According to DFT-PBEsol, NiHf2 (Fm-3m) has a formation energy from the elements of 0.0 eV/atom. According to GFN1-xTB (tight binding), karrooite (MgTi2O5) (Cmcm) (+1% biaxial strain in the (100) plane) has a volume per atom of 10 Å^3/atom. When unstrained MgTi2O5 (Cmcm) is measured, the volume is 11.37 Å³/atom (diffraction). At the PET-OMat-S (machine-learned potential) level, rhombohedral Be$_3$HgS$_2$Se$_2$ (No. 160) shows a formation energy from the elements of -0.6 eV/atom. According to DFT-PBE, tetragonal Ca2 Mo1 O6 Ti1 (No. 123) has a volume per atom of 12 Å^3/atom. At the DFT (LDA) level, spinel AlV$_2$O$_4$ (No. 227) (Imma symmetry before relaxation) (remark: not the ground state; doubtful: the cell's symmetry or starting geometry may have kept it from a lower structure) shows a maximum local spin moment of 0.000 Bohr magnetons and a relative energy vs. the Fd-3m polymorph of -0.03 meV per atom. According to DFT-PBE, Cs2LiAlH6 (Fm-3m) has a formation energy from the elements of -0.2 eV/atom. According to MACE-MPA-0 (machine-learned potential), tetragonal ZnHgSTe (No. 123) has a c$_{44}$ of 21.53 GPa. According to DFT-r2SCAN, TlNaBa2I6 (P4/mmm) (remark: doubtful: it includes the strain energy of another functional's geometry) has a formation energy from the elements of -1.6 eV/atom. At the DFT-PBEsol level, orthorhombic KTiHf$_2$O$_6$ (No. 38) shows a maximum local spin moment of 0.870 Bohr magnetons. At the DFT-PBE level, hexagonal CdS (No. 186) (same cell size and shape as CdSe) shows a c$_{33}$ of 57.51 GPa, a c$_{44}$ of 16.44 GPa, a Poisson's ratio (Hill) of 0.227, a polycrystalline longitudinal sound velocity of 3.585 km/s, a transverse elastic wave velocity in the polycrystal of 2.129 km/s and a Debye temperature from elastic wave velocities of 227.0 K. Experiment gives unstrained CdS (P63mc) a transverse speed of sound of 1.79 km/s. Experiment gives unstrained CdS (hexagonal, P63mc) a C44 of 15.04 GPa (single crystal, constant electric field), a Poisson's ratio of 0.38 (293 K, polycrystal average from single-crystal data) and a Debye temperature of 215 K. Experiment gives unstrained CdS (hexagonal, class 6mm, P63mc) a C33 of 93.8 GPa. Experiment gives unstrained CdS (hexagonal, point group 6mm, P63mc) a longitudinal speed of sound of 4500 m/s (single crystal, extensional mode). According to PBE+D3(BJ), trigonal Ta$_4$RuS$_8$ (No. 164) has a volume per atom of 17 Å^3/atom. According to WC, a 2D slab of Ba1 Se2 Sn1 Te1 has a DOS within ~0.2 eV of E$_F$ of 1.117 states/eV per atom. At the DFT-PBE level, monoclinic ordered WGe$_{0.5}$Si$_{1.5}$ (No. 8) (biaxially strained by -1.2% in the (001) plane) shows a calculated band gap of 0.0 eV. At the DFT-PBE level, trigonal ordered W$_{0.75}$Mo$_{0.25}$N (No. 156) shows a DOS within ~0.2 eV of E$_F$ of 0.660 states/eV per atom. At the DFT-PBE level, orthorhombic WMoCSi (No. 25) shows a longest Mo–neighbour distance in the first coordination sphere of 2.497 Å. According to PET-OMat-S+D3(BJ) (machine-learned potential), W4S3Se5 (P3m1) (+2% biaxial strain in the (0001) plane, other dimensions held) has a strain energy of 11.62 meV per atom and a mean in-plane stress (negative in compression) of 4.699 GPa. At the DFT-PBE level, trigonal ordered In$_{0.375}$Ga$_{0.625}$N (No. 156) (remark: doubtful: the gap is so narrow that the bands may be inverted) shows a hole effective mass (harmonic mean over directions) of 0.241 mₑ. According to DFT-PBEsol, tetragonal ordered Hf$_{0.6}$Zr$_{0.4}$O$_2$ (No. 139) (biaxially strained by -1.5% in the (001) plane) has a calculated E$_g$ (direct) of 3.442 eV. At the PET-OMat-S (machine-learned potential) level, Nb5As6 (P63/mcm) shows a formation energy from the elements of -0.4 eV/atom. At the DFT-PBEsol level, hexagonal CaNi$_5$ (No. 191) shows a DOS within ~0.2 eV of E$_F$ of 1.222 states/eV per atom, a spin polarization near the Fermi level of -48.73 % and a maximum local spin moment of 0.476 Bohr magnetons. According to DFT-HSE06, SnZnO2 (P4mm) has a calculated band gap of 1.8 eV. According to DFT-PBEsol, rhombohedral LuAlO$_3$ (No. 161) ((0001)-plane biaxial strain: +1.6%, cell clamped out of plane) has a hole effective mass (harmonic mean over directions) of 0.874 mₑ, a strain energy of 7.935 meV per atom and a mean in-plane stress (negative in compression) of 8.190 GPa. At the DFT-PBE level, MgZn3SnO6 (R3m) (+1% uniaxial strain along [1-100]) shows a calculated band gap of 0.2 eV. According to rigid-ion Morse (force field), Mg3ZnO4 (P-3m1) (P-3m1 order with 25% unlike pairs) has a volume per atom of 11 Å^3/atom. At the DFT-PBE level, rhombohedral BaFe$_2$HfO$_6$ (No. 146) ((10-10)-plane biaxial strain: +2%, cell clamped out of plane) shows a calculated E$_g$ (direct) of 0.831 eV. According to PET-MAD-S 1.6 (machine-learned potential), Ba2SbI (P4/mmm) has a compression modulus of 28 GPa. According to GFN1-xTB (tight binding), monoclinic W$_2$Mo$_2$SSe$_7$ (No. 6) (biaxially strained by +3% in the (001) plane) (remark: doubtful: it relaxed to a cell whose proportions differ from the given one's by over 8%) has a volume per atom of 20 Å^3/atom. At the DFT-PBE level, rhombohedral Fe$_2$CoPt (No. 160) shows a DOS within ~0.2 eV of E$_F$ of 0.901 states/eV per atom, an average electron speed at the Fermi level of 3.028 10⁵ m/s, a spin polarization near the Fermi level of -60.60 % and a maximum local spin moment of 2.814 Bohr magnetons. At the PBE+U level, orthorhombic BaCaMnF$_6$ (No. 41) shows a formation energy from the elements of -3.8 eV/atom. According to vdW-DF-cx, CaF2-type CoSi$_2$ (remark: without LO-TO splitting) has a maximum zone-center phonon frequency (no LO-TO splitting) of 352 cm-1. According to PET-OMAD-S (machine-learned potential), tetragonal Re$_2$Zn (No. 139) (same cell size and shape as Re$_2$Al) has a softest optical mode frequency at q = 0 (negative if unstable) of 175.4 cm-1. At the DFT-r2SCAN level, CaCl2-type VO$_2$ (No. 58) shows a magnetization M of 0.3 μB per atom.